Task: estimate the r2SCAN meta-GGA result for Ga2AlB2As5 [P1].
Answer: V/N 19 Å³ per atom

Q: What does r2SCAN meta-GGA give for Sc2Sn3 [Immm]?
A: The calculated density is 6.042 g/cm3, the ⟨dNN⟩ is 2.975 Å, the cell length a is 4.135 Å, the b-axis length is 7.245 Å, the lattice parameter c is 8.185 Å and the mean radius of the first coordination shell around the tin site is 3.060 Å.

Q: What does DFT (PBEsol) give for ScCo2C [P6222] (10 GPa)?
A: The V/N is 11 Å³ per atom.

Q: What does DFT (PBEsol) give for ScB2YN4 [Pmm2]?
A: The lowest Γ-point phonon frequency excluding acoustic modes (imaginary reported as negative) is -228.9 cm-1.

Q: What does r2SCAN meta-GGA give for Pb2Ti4O9F2 [C2/m]?
A: The computed band gap Eg is 2.7 eV.
When it is measured, the band gap is 3.0 eV (powder, UV-visible diffuse reflectance).

Task: estimate the PBEsol+U result for Mg2GdAg [I4/mmm].
Answer: density of states within about 0.4 eV of the Fermi energy 0.484 states/eV per atom and maximum atom-resolved spin moment 7.332 μ_B

Q: What does r2SCAN meta-GGA give for LaSc2ZnN [P4/mmm]?
A: The lowest Γ-point phonon frequency excluding acoustic modes (imaginary reported as negative) is 32.55 cm-1.

Q: What does HSE06 hybrid DFT give for ordered Zn0.6Hg0.4S0.8Te0.2 [Imm2] (+1.6% equibiaxial strain in (001), other strain components zero)?
A: The computed band gap Eg is 0.6 eV.

Q: What does HISS+SOC give for WCo3Si5 [I-4m2] (+0.8% (001) biaxial strain)?
A: The computed band gap Eg is 0.0 eV.

Task: estimate the HSE06 hybrid DFT result for BiI3-type ferric chloride (remark: not the ground state).
Answer: total magnetic moment per atom 1.2 μ_B/atom

Task: estimate the HSE06 hybrid DFT result for Pb3SnHgS5 [R3m].
Answer: computed band gap Eg 0.8 eV

Task: estimate the r2SCAN+D3(BJ) result for NbMoSe4 [P-3m1].
Answer: formation energy from the elements -0.9 eV/atom

Task: estimate the DFT (PBEsol) result for Mn3Sn2 [Pnma] (-2.25% (001) biaxial strain).
Answer: total magnetic moment per atom 1.2 μ_B/atom

Q: What does r2SCAN meta-GGA give for KLuO2 [P63/mmc] (20 GPa)?
A: The computed band gap Eg is 4.1 eV.

Q: What does r2SCAN meta-GGA give for Ta2IrAl3 [P63/mmc]?
A: The formation energy from the elements is -0.7 eV/atom.

Q: What does DFT (PBEsol) give for MnFe4Co2Ni [I4/mmm]?
A: The V/N is 11 Å³ per atom.

Q: What does DFT (PBEsol) give for Be4ZnTe5 [I-4m2]?
A: The bulk modulus B is 58 GPa.

Q: What does PET-OMat-S (machine-learned potential) give for VCrMnGe [F-43m] (-1.2% [110] uniaxial strain)?
A: The energy relative to the unstrained structure is 1.448 meV atom⁻¹ and the σ_uniaxial (tensile > 0) is -3.046 GPa.

Task: estimate the DFT-LDA result for chromium sulfide bromide [Pmmn] (fixed CrSCl cell).
Answer: total magnetic moment per atom 1.0 μ_B/atom
As measured, unstrained CrSBr (orthorhombic layered van der Waals, Pmmn) has a saturation moment per atom of 0.9167 μB (single crystal, in a saturating field, magnetization).

Task: estimate the rVV10 result for C22H18B2 [P21/c] (2 GPa).
Answer: hole effective mass (harmonic mean over directions) 2.487 m_0

Task: estimate the SCAN0 result for CuAgCrO4 [I-4].
Answer: computed Eg (direct) 2.319 eV

Task: estimate the r2SCAN meta-GGA result for SrGaBi2 [P4/mmm].
Answer: V/N 30 Å³ per atom

Task: estimate the r2SCAN+D3(BJ) result for ordered MoS0.5Se1.5 [P3m1].
Answer: cell length a 3.268 Å, lattice parameter c 12.83 Å, calculated density 6.452 g/cm3 and ⟨dNN⟩ 2.486 Å

Task: estimate the MACE-MPA-0 (machine-learned potential) result for AgAuIn8 [C222].
Answer: Voigt–Reuss–Hill shear modulus 4.81 GPa, modulus of elasticity (Hill average) 13.88 GPa, Voigt-Reuss-Hill Poisson ratio ν_VRH 0.442, polycrystalline longitudinal sound velocity 2.426 km s⁻¹, polycrystalline transverse sound velocity 0.781 km s⁻¹ and Debye temperature ΘD from the average sound velocity 89.65 K

Q: What does SevenNet-0 (machine-learned potential) give for γ-manganese sulfide [P63mc] (1.5 GPa) (remark: not the ground state)?
A: The V/N is 22 Å³ per atom.
Experimentally, MnS (F-43m) at ambient pressure has a volume of 21.95 Å³/atom (diffraction).

Q: What does r2SCAN meta-GGA give for orthorhombic ZnGeN2 [Pna21] (+0.75% uniaxial strain along [100])?
A: The computed Eg (direct) is 2.276 eV.
When unstrained ZnGeN2 (Pna21) is measured, the band gap is 3.2 eV.

Task: estimate the PET-MAD-S 1.6 (machine-learned potential) result for 6H-Ba4Ta2O9 [P63/m] (+1.2% [1-100] uniaxial strain).
Answer: energy relative to the unstrained structure 0.771 meV atom⁻¹ and σ_uniaxial (tensile > 0) 1.137 GPa

Q: What does r2SCAN meta-GGA give for Y2ScAlN4 [Cmmm]?
A: The bulk modulus B is 178 GPa.

Q: What does vdW-DF give for RhTeBr [P3m1]?
A: The bulk modulus B is 27 GPa.

Task: estimate the PET-OMAD-S (machine-learned potential) result for NbIr2Al [Fm-3m].
Answer: formation energy from the elements -0.5 eV/atom

Task: estimate the SCAN result for Mo2Ru3 [P3m1] (12 GPa).
Answer: density of states within about 0.2 eV of the Fermi energy 0.806 states/eV per atom

Q: What does DFT-LDA give for NaAu3GeTe4 [P-43m] (remark: doubtful: it includes the strain energy of another functional's geometry)?
A: The formation energy from the elements is 0.0 eV/atom.